Calculated properties

Within SCAN, PbSnTe2 (R-3m) is found to have a mean atomic volume of 33.1 Å³/atom.
CaCd₂S₃ (No. 65) was studied in SevenNet-l3i5 (machine-learned potential), where its E_form equals -0.83 eV/atom.
Within PBEsol, RuRhNiAl (F-43m) is found to have a mean atomic volume of 12.6 Å³/atom.
Within SevenNet-l3i5 (machine-learned potential), Sr₂PtSO₆ (No. 12) is found to have a mean atomic volume of 14.5 Å³/atom.
KBiZr₂O₆ (No. 25) (+3.6% uniaxial strain along [010], other dimensions held) was studied in PBE0@PBE, where its computed smallest direct gap equals 5.293 eV.
Within PBEsol, ordered TlCl₀.₅Br₀.₅ (No. 166) is found to have a lattice parameter a of 4.550 angstrom, a c-axis length of 22.24 angstrom, a D_calc of 6.550 g/cc and an average nearest-neighbour interatomic distance of 3.190 angstrom.
Cd2ZrTiO6 (R3) was studied in PBEsol, where its mean atomic volume equals 12.4 Å³/atom.
A nanosheet of InSe (+1.2% biaxial strain in its plane) was studied in vdW-DF-C09, where its ionization potential (IP) equals 5.99 eV.
Within GW (G0W0@PBE), ordered Ge₀.₂₅Si₀.₇₅ (No. 115) is found to have a computed smallest direct gap of 1.133 eV.
Pt2TlS3 (P-3m1) (+0.75% biaxial strain in the (0001) plane) was studied in PBE, where its energy relative to the unstrained structure equals 0.874 meV atom⁻¹ and its average in-plane normal stress (+ tensile, − compressive) equals 0.815 GPa.
Within MACE-MPA-0 (machine-learned potential), Ga2AlN3 (Cm) (+1.5% biaxial strain in the (001) plane) is found to have a mean atomic volume of 11.6 Å³/atom.
Within PBE, w-BN (No. 186) is found to have a mean atomic volume of 6.0 Å³/atom. In experiments on BN (F-43m), the volume is 5.91 Å³/atom (diffraction).
Within HSE06, Pb2TiHfO6 (P4mm) is found to have a computed energy gap of 2.87 eV.
Within PBE, VPt₃ (No. 221) (-0.5% biaxial strain in the (111) plane) is found to have a net magnetic moment μ of 0.31 μ_B/atom. In experiments on unstrained VPt3 (Pm-3m), the saturation moment per atom is 0.025 μB (4.2 K, high-field magnetization to 150 kOe).
Pt9Al2Ge (P-3m1) was studied in PBE, where its electronic density of states near the Fermi level (within about 0.4 eV) equals 0.461 states/eV per atom.
Within PBE+D3(BJ), W3VS8 (P-6m2) is found to have a mean atomic volume of 17.2 Å³/atom.
alpha-quartz SiO₂ (No. 154) (+2.4% biaxial strain in the (0001) plane, other dimensions held) was studied in PBEsol, where its conduction-band effective mass equals 0.51 m_e. Measurements on SiO2 (amorphous) find an electron mass of 0.5 m_e (film, tunnelling effective mass, thermally grown thin oxide, Fowler-Nordheim tunnelling).
Within r²SCAN, L12 Pt₃Ga (remark: without LO-TO splitting) is found to have a highest optical phonon frequency at Γ of 194 cm^-1.
rock-salt ScAs (Fm-3m) was studied in PBE, where its electronic density of states near the Fermi level (within about 0.2 eV) equals 0.135 states/eV per atom, its Voigt–Reuss–Hill shear modulus equals 52.66 GPa, its polycrystalline Young's modulus (Hill) equals 131.2 GPa, its elastic modulus C11 equals 192.4 GPa, its elastic modulus C12 equals 33.06 GPa and its elastic modulus C44 equals 39.67 GPa.
Mo2SbTe3 (P3m1) (on the lattice of Bi2SbTe3) was studied in vdW-DF-C09, where its net magnetic moment μ equals 0.25 μ_B/atom.
GaAlNSb (No. 160) was studied in LDA, where its E_form equals -0.24 eV/atom.
BaTaO₃ (No. 221) (+3% biaxial strain in the (111) plane) was studied in PET-OMAD-S (machine-learned potential), where its energy relative to the unstrained structure equals 21.36 meV atom⁻¹ and its average in-plane normal stress (+ tensile, − compressive) equals 8.036 GPa.
RbCuMgF4 (P4/mmm) was studied in SevenNet-0 (machine-learned potential), where its mean atomic volume equals 16.7 Å³/atom.
ReWSe₂Te₂ (No. 187) was studied in PBE, where its electronic density of states near the Fermi level (within about 0.2 eV) equals 0.426 states/eV per atom.